Calculated properties

r²SCAN run on NiCoSe₂ (space group Pmma) finished: formation energy per atom = -0.26 eV per atom
r2SCAN+U+rVV10 run on NaFeCl₄ (space group P2₁2₁2₁) finished: largest altermagnetic band splitting = 0.10 eV, avg. altermagnetic splitting ΔE_avg = 0.009 eV, energy by which the lowest altermagnetic ordering is favored over its best non-AM competitor = 1.0 meV per magnetic atom
r2SCAN+U run on Rb₃Li₂Mn₃O₈ (space group C2/m) finished: density = 3.45 g/cm3
r2SCAN+rVV10 run on TlGdBr6 (space group F222) finished: V/N = 45.7 Å3/atom
r²SCAN run on Mg₃Tc₂H₁₅ (space group R3) finished: density = 2.52 g/cm3, energy above the convex hull of competing phases = 92 meV/atom, cohesive energy = 2.76 eV per atom
HSE06 run on LaBiF₆ (space group Pm) finished: formation energy per atom = -3.38 eV per atom
r²SCAN run on Cr3CAs (space group Cmcm), no spin finished: density = 7.30 g/cm3, cohesive energy = 4.10 eV per atom, N(EF) = 1.06 per eV per atom
r²SCAN run on L21 Co₂FeGe finished: shear modulus of elasticity = 103 GPa, Young's modulus E = 265 GPa
r²SCAN run on Ba₃Sc₄O₉ (space group R3̄) finished: calculated bandgap energy = 4.10 eV
r2SCAN+rVV10 run on U₂NSe₂ (space group Pnma) finished: largest atom-resolved magnetic moment = 2.02 μB, saturation magnetic polarisation Js = 0.51 T, abs(P(EF)) = 100 %, energy of the lowest non-ferromagnetic order relative to the ferromagnetic state = 47 meV per magnetic atom
HSE06 run on Sr₅P₄ (space group Cmce) finished: calculated bandgap energy = 1.53 eV
PBE run on PrCd2 (space group Fd-3m) finished: V/N = 25.9 Å3/atom; vs experiment: PrCd2 (P-3m1): volume 25.29 Å³/atom (diffraction)
HSE06+D3 run on CdAsO2Cl (space group P21) finished: V/N = 16.7 Å3/atom
r²SCAN run on SrZrN₂ (space group R3̄m) finished: calculated direct gap Eg^dir = 1.13 eV
HSE06 run on Tl₂HfBr₆ (space group Fm3̄m) finished: calculated direct gap Eg^dir = 4.07 eV
r2SCAN+rVV10 run on CuSbSe₂ (space group P3̄m1) finished: formation energy per atom = -0.12 eV per atom; vs experiment: CuSbSe2 (Pnma): formation enthalpy -98.5 kJ/mol (298 K, EMF)
r²SCAN run on TlBOF₂ (space group Pnma) finished: magnetic moment per atom = 0.00 μ_B/atom
PBE run on Zr₄Ru₄Rh₃As₆ (space group I4/mmm) finished: energy above the convex hull of competing phases = 66 meV/atom
PBE run on La₃Eu₄Rh₄Te₅ (space group R3̄m) finished: density = 7.25 g/cm3, energy above the convex hull of competing phases = 57 meV/atom, cohesive energy = 4.71 eV per atom, N(EF) = 0.95 per eV per atom
DD-r2SCANH with spin-orbit coupling run on TlHgF₃ (space group R3c) finished: DD-r2SCANH minimum direct gap minus fundamental gap = 0.05 eV
r²SCAN run on NiZr₂S₄ (space group Cm) finished: V/N = 19.4 Å3/atom
HSEsol run on TlSbP₂S₆ (space group P2₁) finished: calculated bandgap energy = 2.65 eV; vs experiment: band gap 2.34 eV (powder, diffuse reflectance)
r²SCAN run on Rb₂SbCl₆ (space group C2/m) finished: magnetic moment per atom = 0.00 μ_B/atom
r²SCAN run on Ba₂PdO₃ (space group Immm) finished: V/N = 17.5 Å3/atom; vs experiment: volume 17.39 Å³/atom (diffraction)
r²SCAN run on NbTcO₄ (space group Pc) finished: density = 6.25 g/cm3, energy above the convex hull of competing phases = -1 meV/atom, cohesive energy = 6.32 eV per atom
r2SCAN+U run on KBaCo2O4 (space group P21) finished: largest atom-resolved magnetic moment = 2.75 μB, saturation magnetic polarisation Js = 0.09 T, energy of the lowest non-ferromagnetic order relative to the ferromagnetic state = -120 meV per magnetic atom
r2SCAN+U run on Ag3VO4 (space group I-42m) finished: magnetic moment per atom = 0.00 μ_B/atom
r²SCAN run on CaBeSiO₄ (space group Cc) finished: calculated bandgap energy = 5.94 eV
r²SCAN run on LuOCl (space group Pmmn) finished: magnetic moment per atom = 0.00 μ_B/atom
r²SCAN run on Li₂BaOs₂O₇ (space group I4/mmm) finished: largest atom-resolved magnetic moment = 1.00 μB, saturation magnetic polarisation Js = 0.00 T
r²SCAN run on EuAlSiN₃ (space group P2₁) finished: V/N = 12.1 Å3/atom
HSE06 run on moganite (SiO2) (space group C2/c) finished: calculated bandgap energy = 7.77 eV; vs experiment: SiO2 (P3221): optical gap 8.5 eV (the onset of absorption, not the exciton's peak, at 80 K, by optical absorption, on a single crystal)